K4OBr2 (I4/mmm): calculated and measured properties

Volume. Calculations give 31.88 Å³/atom with HSE06, 32.69 Å³/atom with PBE, 30.84 Å³/atom with rev-vdW-DF2, 28.54 Å³/atom with LDA, 31.44 Å³/atom with PET-MAD-S 1.6 (machine-learned potential), 32.99 Å³/atom with SevenNet-0 (machine-learned potential), 30.35 Å³/atom with r2SCAN+rVV10, 30.66 Å³/atom with PBEsol, 31.21 Å³/atom with r2SCAN, 30.58 Å³/atom with optB86b-vdW, 30.83 Å³/atom with r2SCAN+D4, 31.09 Å³/atom with vdW-DF-cx, 31.89 Å³/atom with optPBE-vdW and 32.24 Å³/atom with MACE-MPA-0 (machine-learned potential). Measurements give 31.25 Å³/atom (diffraction).

Lattice constant c. Calculations give 16.63 Å with HSE06, 16.39 Å with PBEsol and 16.52 Å with r2SCAN. Experiment gives 16.527 Å (structure determination).

Lattice constant a. Calculations give 5.18 Å with HSE06, 5.146 Å with r2SCAN and 5.129 Å with PBEsol. Experiment gives 5.145 Å (anti-K2NiF4 type).